First-principles data

Formula & Symmetry & expt. & Method & Volume [A^3/atom] \\
\hline
SrPtAs & P6̄m2 & - & r2SCAN meta-GGA & 24 \\
Pb₂SbI & R3̄m & - & r2SCAN+rVV10 & 36 \\
Mo₃Pt & P2₁/m & Mo3Pt (Pm-3n): volume = 15.50 Å³/atom (diffraction) & r2SCAN meta-GGA & 15 \\
Y3Tc & Pnma & - & r2SCAN meta-GGA & 27 \\
Y₃Au₃Bi₂Sb₂ & I2₁3 & - & r2SCAN meta-GGA & 25 \\
TiTc₂ & I4/mmm & - & r2SCAN meta-GGA & 15 \\
Na₂PdH₅ & P4/mmm & - & DFT (PBEsol) & 12 \\
gamma-Sr₂GeSe₄ & - & volume = 28.70 Å³/atom (diffraction) & r2SCAN+rVV10 & 29 \\